Simulation summary

intermetallic Pt$_{2}$Cu$_{3}$Ag$_{3}$ [Fmmm, orthorhombic] by PET-OMAD-S (machine-learned potential) -> bulk modulus 163 GPa
RbGeP [R3m, rhombohedral] by LDA -> bulk modulus 41 GPa
RhSc$_{2}$AlS$_{6}$ (rhodium scandium aluminum sulfide) [R-3, rhombohedral] by PBEsol -> bulk modulus 77 GPa
YZrSn [P4/nmm] by SevenNet-0 (machine-learned potential) -> bulk modulus 74 GPa
In$_{6}$N$_{2}$AsPSb$_{2}$ [Cm, monoclinic] by r2SCAN -> bulk modulus 61 GPa
intermetallic Ir$_{3}$Ga$_{2}$Al [P4/mmm, tetragonal] by PBEsol -> bulk modulus 245 GPa
SrPbHf$_{2}$S$_{6}$ (strontium lead hafnium sulfide) [Imm2, orthorhombic] by r2SCAN -> bulk modulus 80 GPa
intermetallic MgMo$_{2}$Rh$_{3}$ [P4/mmm, tetragonal] by SevenNet-l3i5 (machine-learned potential) -> bulk modulus 168 GPa
WSnMo$_{2}$S$_{8}$ (tungsten tin molybdenum sulfide) [P-6m2, hexagonal] by rVV10 -> bulk modulus 54 GPa
ordered Cs$_{1.5}$Na$_{0.5}$Mo$_{0.5}$W$_{0.5}$O$_{4}$ [P3m1, trigonal] by LC-ωPBE -> bulk modulus 23 GPa
ordered BaAl$_{2}$Si$_{1.5}$Ge$_{0.5}$ [P-4m2, tetragonal] by HSE06 -> bulk modulus 62 GPa
Pb$_{2}$BiInS$_{5}$ (lead bismuth indium sulfide) [Cmc2$_{1}$, orthorhombic] by PBEsol -> bulk modulus 44 GPa
β-tin(IV) nitride by PET-MAD-S 1.6 (machine-learned potential) -> bulk modulus 117 GPa [measured: Sn3N4 (Fd-3m): bulk modulus = 158 GPa (powder, high-pressure X-ray diffraction in argon)]
Nb$_{2}$AlSb$_{3}$ (niobium aluminum antimonide) [P-4m2, tetragonal] by PBEsol -> bulk modulus 126 GPa
Mo2NiAl3 [R-3m] by PBEsol -> bulk modulus 189 GPa
ordered In$_{0.25}$Ga$_{0.25}$Al$_{0.5}$Sb [P3m1, trigonal] by PBEsol -> bulk modulus 50 GPa